Calculated properties

Within DFT-PBE, AlNbO4 in P21/c is found to have a calculated lowest direct band-gap energy E$_{dir}$ of 2.250 eV.
TiNbRh$_{4}$Al$_{2}$ in #25 was studied in DFT (LDA), where its electronic DOS in a window of about ±0.2 eV centered on the Fermi energy equals 0.722 states/eV per atom.
Bi$_{2}$InSbTe$_{6}$ in #160 (biaxial ε$_{∥}$ = +2.4%, (0001) plane) was studied in PBE+D3(BJ), where its strain perpendicular to the (0001) plane equals -2.945 %.
Within DFT-PBE, AlBiFe₂O₆ in R3, rhombohedral (at 3 GPa) is found to have a unit-cell parameter a of 5.233 Å, a length of lattice vector c of 13.99 Å, a crystal density of 6.660 g cm⁻³, a ⟨d$_{NN}$⟩ of 1.974 Å and an average distance from the Al site to its 6 nearest neighbors of 1.952 Å.
YSc$_{2}$InN$_{4}$ in #160 (biaxial ε$_{∥}$ = +1.5%, (0001) plane) was studied in PET-MAD-S 1.6 (machine-learned potential), where its total energy per atom referenced to zero strain equals 7.062 meV/atom and its ⟨σ$_{∥}$⟩ (tension positive) equals 5.863 GPa.
Cu$_{2}$AuAl in #225 was studied in DFT-r2SCAN, where its calculated VBM–CBM gap equals 0.00 eV.
RbAgI$_{2}$ in #164 (under an applied pressure of 1 GPa) was studied in DFT-HSE06, where its calculated VBM–CBM gap equals 3.45 eV.
Within GLLB-SC, Li$_{2}$NbTaO$_{6}$ in #146 (remark: doubtful) is found to have a hole conductivity effective mass (directional harmonic mean) of 2.055 m0.
Within GW (G₀W₀@PBE), zinc-blende cadmium(II) telluride is found to have a calculated VBM–CBM gap of 1.56 eV. In experiments on it, the band gap is 1.5 eV (zinc blende).
LiBGeO$_{4}$ in #82 was studied in HSE06@PBE, where its calculated lowest direct band-gap energy E$_{dir}$ equals 6.713 eV.
Within DFT-r2SCAN, Al2Cu in C2/m (-1% biaxial strain in the (001) plane) is found to have a V/N of 14.0 Å³ per atom. In the lab, unstrained Al2Cu (I4/mcm) shows a volume of 14.96 Å³/atom (diffraction).
Hg$_{3}$S$_{2}$Te in #119 was studied in PET-OMAD-S (machine-learned potential), where its lowest optical phonon frequency at Γ (imaginary shown as negative) equals 14.92 cm^-1.